Calculated properties

- ZnCu2Br4 in P-42m: HSE theoretical direct band gap 2.771 eV
- Sc3AlGeO8 in Cm: HSE theoretical direct band gap 5.291 eV
- PdGeS4 in P2/m: B1WC theoretical direct band gap 1.622 eV
- InSc3S6 in R3: HSE theoretical direct band gap 2.868 eV, direction-averaged hole mass m_h (harmonic mean) 0.507 m_e
- CdCu2SiS4 in Pmn21: r2SCAN+rVV10 theoretical direct band gap 1.384 eV [measured: band gap = 2.45 eV (orthorhombic)]
- lead hafnate in R3m, -0.75% equibiaxial strain in (0001): N12-SX theoretical direct band gap 4.334 eV [measured: unstrained PbHfO3 (perovskite, Pbam): band gap = 3.4 eV (optical measurement)]
- Cd3Mg2STe4 in R3m: GGA-PBEsol theoretical direct band gap 0.891 eV
- BaSrZnF6 in Imm2: HSE theoretical direct band gap 7.180 eV
- potassium tetrafluoroaurate in I4/mcm: GGA-PBEsol theoretical direct band gap 2.467 eV
- CdGaCsBr6 in P312, keeping the CsScCdBr6 lattice: DD-r2SCANH theoretical direct band gap 5.282 eV
- GaAl2N3 in I-4m2, +0.8% uniaxial strain along [100]: B3LYP theoretical direct band gap 5.044 eV [measured: GaAl2N3 (alloy, P63mc): band gap = 4.87 eV (film, optical transmittance and reflectance)]
- In3NaP2Te2 in P-4m2, -3% (001) biaxial strain, out-of-plane dimension fixed: HSE theoretical direct band gap 1.408 eV, elastic strain energy 17.22 meV atom⁻¹, half-trace of the in-plane stress tensor (compression negative) -3.130 GPa
- TlTeH in P-1, +0.8% equibiaxial strain in (100): B3LYP (remark: doubtful: the step to a band edge, which was taken from another method's bands, may not hold here) theoretical direct band gap 1.056 eV
- cubic boron arsenide, uniaxial [110] strain of -0.8%: HSE theoretical direct band gap 4.017 eV, elastic strain energy 0.927 meV atom⁻¹, longitudinal stress in uniaxial tension (+) or compression (−) -2.686 GPa [measured: unstrained BAs (zinc blende, F-43m): smallest direct gap = 4.12 eV (300 K, spectroscopic ellipsometry)]
- ZrSHCl in R3m, +1.2% uniaxial strain along [1-100]: r2SCAN+D3(BJ) theoretical direct band gap 2.472 eV
- GaAl3P3As in Pmm2: HSE theoretical direct band gap 2.238 eV